Simulation summary

Ga2Al2B3P7 (space group Cm); PBE0; calculated largest gap near E<sub>F</sub> 2.096 eV; calculated gap between the highest occupied and lowest unoccupied levels 2.096 eV
monoclinic SrTeO<sub>4</sub> (strontium tellurate) (space group C2/c); DFT-HSE06; calculated largest gap near E<sub>F</sub> 3.556 eV
polar orthorhombic hafnia (space group Pca2<sub>1</sub>), tin-for-hafnium substitution (SnHf), site fraction 1/8; r²SCAN+rVV10; calculated largest gap near E<sub>F</sub> 4.445 eV; calculated gap between the highest occupied and lowest unoccupied levels 4.445 eV; vs measured: undoped HfO2 (phase not stated): band gap 5.8 eV
Sr3SiO5 (space group I4/mcm), Pb substituting for Sr (10-fold site), 1 in 12; DFT-HSE06; calculated largest gap near E<sub>F</sub> 4.844 eV; calculated gap between the highest occupied and lowest unoccupied levels 4.844 eV
beta-cristobalite SiO2 (space group I-42d), Zn substituting for Si, 1 in 8; DFT-HSE06; calculated largest gap near E<sub>F</sub> 5.171 eV; calculated gap between the highest occupied and lowest unoccupied levels 1.320 eV; total spin magnetic moment of the cell 2 μB; largest local spin magnetic moment μ<sub>spin</sub> 0.385 μB; vs measured: undoped SiO2 (amorphous, fused silica): band gap 9.0 eV (298 K)
Mg2CdZn2Te5 (space group I-4m2), Bi substituting for Mg, 1 in 6; DD-r²SCANH (remark: doubtful: the cells may differ in a second way, such as a distortion that only some of them made, so their differences needn't come from the stated change); calculated largest gap near E<sub>F</sub> 1.074 eV; calculated gap between the highest occupied and lowest unoccupied levels 1.074 eV
MgPb5S2Se4 (space group P-1), Sb substituting for Pb (next to 6 Se), 1 in 20; DFT-HSE06; calculated largest gap near E<sub>F</sub> 1.127 eV; calculated gap between the highest occupied and lowest unoccupied levels 0.000 eV
WMo4Se10 (space group Cm), Br substituting for Se (site 2 of 10), 1 in 20; HSE06+D3(BJ); calculated largest gap near E<sub>F</sub> 1.235 eV; calculated gap between the highest occupied and lowest unoccupied levels 0.000 eV; vs measured: undoped Mo0.8W0.2Se2 (alloy, P63/mmc): smallest direct gap 1.55 eV (single crystal, 300 K, A exciton transition energy, exciton binding not added, piezoreflectance)
RbTaSBr4 (space group C2), neutral Br vacancy (3-fold site), 28-atom cell; r²SCAN0; calculated largest gap near E<sub>F</sub> 1.956 eV; calculated gap between the highest occupied and lowest unoccupied levels 1.675 eV; total spin magnetic moment of the cell 1 μB; largest local spin magnetic moment μ<sub>spin</sub> 0.447 μB
rhombohedral LN (space group R3c), rhodium-for-lithium substitution (RhLi), site fraction 1/14; DFT-HSE06; calculated largest gap near E<sub>F</sub> 2.399 eV; calculated gap between the highest occupied and lowest unoccupied levels 2.399 eV; total spin magnetic moment of the cell 2 μB; largest local spin magnetic moment μ<sub>spin</sub> 1.605 μB; vs measured: undoped LiNbO3 (R3c): band gap 3.95 eV (optical absorption)
Bi2Se3O10 (space group C2/c), Ga substituting for Se (4-fold site), 1 in 6; DFT-PBEsol; calculated largest gap near E<sub>F</sub> 2.711 eV; calculated gap between the highest occupied and lowest unoccupied levels 0.000 eV
trigonal In<sub>2</sub>AlPAs<sub>2</sub> (space group P3m1), zinc-for-aluminum substitution (ZnAl) (next to 1 As and 3 P), site fraction 1/8; DFT-r2SCAN; calculated largest gap near E<sub>F</sub> 0.876 eV; calculated gap between the highest occupied and lowest unoccupied levels 0.000 eV
RbC (space group Pnma), neutral He interstitial, 32-atom cell; DFT-HSE06; calculated largest gap near E<sub>F</sub> 4.833 eV; calculated gap between the highest occupied and lowest unoccupied levels 4.833 eV
tetragonal SrAg<sub>2</sub>Te<sub>2</sub> (space group I4/mmm), neutral tellurium-site vacancy (VTe), 25 atoms/cell; DFT-HSE06; calculated largest gap near E<sub>F</sub> 1.516 eV; calculated gap between the highest occupied and lowest unoccupied levels 1.516 eV
monoclinic InGa<sub>7</sub>P<sub>7</sub>As (space group Cm), neutral antisite gallium on the phosphorus sublattice (GaP) (site 1 of 4), 32 atoms/cell; DFT (LDA); calculated largest gap near E<sub>F</sub> 0.697 eV; calculated gap between the highest occupied and lowest unoccupied levels 0.000 eV
monoclinic Ge<sub>8</sub>SSe<sub>6</sub>Te (space group Pm); DFT-HSE06; calculated largest gap near E<sub>F</sub> 1.245 eV; calculated gap between the highest occupied and lowest unoccupied levels 1.245 eV
trigonal Ga<sub>6</sub>P<sub>5</sub>As (space group P31m); HISS; calculated largest gap near E<sub>F</sub> 2.406 eV; calculated gap between the highest occupied and lowest unoccupied levels 2.406 eV
triclinic Ba<sub>2</sub>GaSnAs (space group P-1), neutral barium-site vacancy (VBa) (10-fold site), 30 atoms/cell; DFT-HSE06; calculated largest gap near E<sub>F</sub> 0.286 eV
rhombohedral KNa<sub>2</sub>SbCl<sub>6</sub> (space group R3), neutral chlorine-site vacancy (VCl) (4-fold site), 30 atoms/cell; DSH (remark: doubtful); calculated largest gap near E<sub>F</sub> 3.474 eV
rhombohedral GaAl<sub>7</sub>As<sub>4</sub>Sb<sub>4</sub> (space group R3m); r²SCAN+D3(BJ)-ATM; calculated largest gap near E<sub>F</sub> 0.870 eV; calculated gap between the highest occupied and lowest unoccupied levels 0.870 eV
columbite titania, iridium-for-titanium substitution (IrTi), site fraction 1/8; DFT-HSE06 (remark: doubtful); calculated largest gap near E<sub>F</sub> 1.471 eV; vs measured: TiO2 (Pbcn): band gap 3.18 eV (powder, nanostructure, valence-loss EELS and UV-VIS diffuse reflectance)
MgZnO2 (space group P-4m2), neutral Mg-on-Zn antisite, 32-atom cell; evGW0@r²SCAN; calculated largest gap near E<sub>F</sub> 4.396 eV; calculated gap between the highest occupied and lowest unoccupied levels 4.396 eV; vs measured: MgZnO2 (alloy, P63mc): band gap 4.5 eV (film)
monoclinic Mg<sub>2</sub>Cd<sub>5</sub>ZnS<sub>8</sub> (space group Cm), neutral sulfur-site vacancy (VS) (site 6 of 8), 32 atoms/cell; GW (G0W0 from PBEsol); calculated largest gap near E<sub>F</sub> 2.464 eV; calculated gap between the highest occupied and lowest unoccupied levels 2.464 eV
hexagonal Y<sub>2</sub>CS (space group P6<sub>3</sub>/mmc), arsenic-for-carbon substitution (AsC), site fraction 1/8; DFT-HSE06; calculated largest gap near E<sub>F</sub> 0.480 eV; calculated gap between the highest occupied and lowest unoccupied levels 0.000 eV
triclinic Hg<sub>2</sub>OCl (space group P-1), fluorine-for-oxygen substitution (FO), site fraction 1/8; DFT-PBEsol; calculated largest gap near E<sub>F</sub> 1.582 eV; calculated gap between the highest occupied and lowest unoccupied levels 0.000 eV
KGeVCl6 (space group P312), neutral K interstitial, 27-atom cell; TASK; calculated largest gap near E<sub>F</sub> 1.889 eV; calculated gap between the highest occupied and lowest unoccupied levels 0.000 eV
orthorhombic ordered Si<sub>0.5</sub>Ge<sub>0.5</sub> (space group Amm2), neutral germanium-site vacancy (VGe) (next to 1 Ge and 3 Si), +1.5% biaxial strain in the (10-10) plane, 32-atom supercell; DFT-HSE06 (remark: doubtful: the cell, or its vacuum, may be too small for this result); calculated largest gap near E<sub>F</sub> 0.962 eV; calculated gap between the highest occupied and lowest unoccupied levels 0.962 eV; vs measured: Si0.5Ge0.5 (alloy, amorphous): optical gap 1.43 eV (film, hydrogenated a-Si,Ge:H, about 50 at.% Ge, magnetron sputtered, Tauc plot)
orthorhombic KLaTi<sub>2</sub>O<sub>6</sub> (space group Imm2), barium-for-lanthanum substitution (BaLa), site fraction 1/4; HISS (remark: doubtful: the cells may be in different spin or electronic states, so their differences needn't come from the stated change); calculated largest gap near E<sub>F</sub> 3.944 eV
trigonal HfSnS<sub>4</sub> (space group P3m1), lutetium-for-hafnium substitution (LuHf) (site 1 of 2), site fraction 1/6; HSE06+D3(BJ) (remark: doubtful: the k-mesh, or the interpolation on it, may be too coarse); calculated largest gap near E<sub>F</sub> 1.661 eV
monoclinic SO<sub>3</sub> (sulphur trioxide) (space group P2<sub>1</sub>/c), copper-for-sulfur substitution (CuS), 12.5% Cu-doped; DFT-r2SCAN; calculated largest gap near E<sub>F</sub> 3.714 eV; calculated gap between the highest occupied and lowest unoccupied levels 0.237 eV
scheelite-type strontium molybdate, gadolinium-for-strontium substitution (GdSr), site fraction 1/4; DFT-HSE06; calculated largest gap near E<sub>F</sub> 4.238 eV; calculated gap between the highest occupied and lowest unoccupied levels 0.000 eV; total spin magnetic moment of the cell 8 μB; largest local spin magnetic moment μ<sub>spin</sub> 6.871 μB
trigonal LiYMo<sub>3</sub>O<sub>8</sub> (space group P3m1), sulfur-for-oxygen substitution (SO) (next to 1 Li), site fraction 1/24; HSEsol; calculated largest gap near E<sub>F</sub> 2.533 eV; calculated gap between the highest occupied and lowest unoccupied levels 2.533 eV